Simulation summary

| Crystal | Space group | Case | expt. | Theory | Remark | Result |
|---|---|---|---|---|---|---|
| MnFePdNi9 | P4mm, #99 | - | - | r2SCAN meta-GGA | doubtful: it includes the strain energy of another functional's geometry | energy of formation -0.1 eV per atom |
| Ta3Co2Cu3 | P-62m, #189 | - | - | MACE-MPA-0 (machine-learned potential) | - | bulk modulus 165 GPa |
| A-type yttrium oxide | - | uniaxial strain ε = -1.2% along [1-100] | - | TM | - | mean electron mass 0.80 electron masses |
| RhPt3 | Pm-3m | +1.2% biaxial strain in the (001) plane | - | r2SCAN meta-GGA | - | volume 15 Å³ per atom |
| Mg2AgAlS4 | Ama2, #40 | - | - | PET-MAD-S 1.6 (machine-learned potential) | - | shear modulus (Hill average) 20.31 GPa; Young's modulus (Hill average) 55.02 GPa; highest zone-centre vibration of the computed cell 471.8 cm⁻¹; energy relative to the I-42m order 32.99 meV/atom; Poisson's ratio (Hill average) 0.355; longitudinal speed of sound in a polycrystal 5.540 km/s |
| BaSrPbF6 | Imm2, #44 | - | - | optPBE-vdW | - | calculated smallest direct gap 5.317 eV |
| C4H16B5NO11 | P1, #1 | under biaxial strain of +0.75% in the (001) plane | - | HSE12 | - | calculated band gap 7.7 eV |
| C6Cl2N2S4 | P21/c, #14 | under biaxial strain of +2.4% in the (001) plane | unstrained C6Cl2N2S4 (P21/c): volume 16.90 Å³/atom (293 K, diffraction) | HSE06+D3 | - | volume 19 Å³ per atom |
| Ir6CoSi7 | P4/mmm, #123 | - | - | r2SCAN meta-GGA | without LO-TO splitting | top optical phonon 455 cm⁻¹ |
| demicheleite-(Br) (BiSBr) | Pnma | +2.4% biaxial strain in the (010) plane | unstrained BiSBr (Pnma): volume 26.00 Å³/atom (diffraction) | r2SCAN+D3(BJ) | - | volume 29 Å³ per atom |
| TlNiAlF6 | P312, #149 | - | - | DFT (PBEsol) | - | bulk modulus 46 GPa |
| HgAsSb | P3m1 | +2% biaxial strain in the (0001) plane | - | SevenNet-0+D3(BJ) (machine-learned potential) | - | energy relative to the unstrained cell 2.316 meV/atom; mean in-plane stress, positive in tension 0.732 GPa |